DFT results

orthorhombic ScTi2Al7 (space group Cmmm) by r²SCAN -> bulk elastic modulus 107 GPa
Y4BiO4Cl (space group Cmmm) by r2SCAN+rVV10 -> D_calc 5.91 g/cm³, cohesion energy 6.50 eV per atom
ScHfAsTe (space group R3m) by r²SCAN -> calculated Eg 0.00 eV
orthorhombic Cs2NiSb2 (space group Ibam) by r²SCAN -> volume 41.2 Å^3/atom
Sc3OsAl3Si2 (space group P-62m) by r²SCAN -> volume 17.1 Å^3/atom
tetragonal ordered BaHf0.5Ti0.5O3 (space group P4mm) by r²SCAN -> D_calc 7.18 g/cm³, signed distance to the hull of all other phases (positive above) 2 meV/atom, cohesion energy 6.75 eV per atom
rhombohedral Ba2PoI2 (space group R-3m) by rev-vdW-DF2 -> volume 48.6 Å^3/atom
orthorhombic NaAgBi2S4 (space group Imma) by r²SCAN -> volume 23.0 Å^3/atom
monoclinic Fe2(NH2)F5 (space group C2) by r2SCAN+U -> magnetic moment 0.00 μB/atom
orthorhombic YSc2UO6 (space group Pmc21) by r2SCAN+U -> maximum magnetic moment on an individual atom 2.33 μB, saturation magnetization 0.00 T, magnetic energy difference ΔE = E_other − EFM (lowest-energy other order) -9 meV per magnetic atom
hexagonal Fe3GeTe2 (space group P63/mmc) by GGA-PBE -> maximum magnetic moment on an individual atom 2.45 μB, saturation magnetization 0.60 T, abs((N_↑ − N_↓)/(N_↑ + N_↓)) at EF 30 %, magnetic energy difference ΔE = E_other − EFM (lowest-energy other order) 1 meV per magnetic atom; vs expt.: ordered moment = 1.625 μB (for Fe, saturation moment per Fe at 0 K), saturation moment per atom = 0.7391 μB (2 K, vibrating-sample magnetometry)
cryolite-type Na3CrF6 by r2SCAN+U -> formation energy from the elements -3.08 eV per atom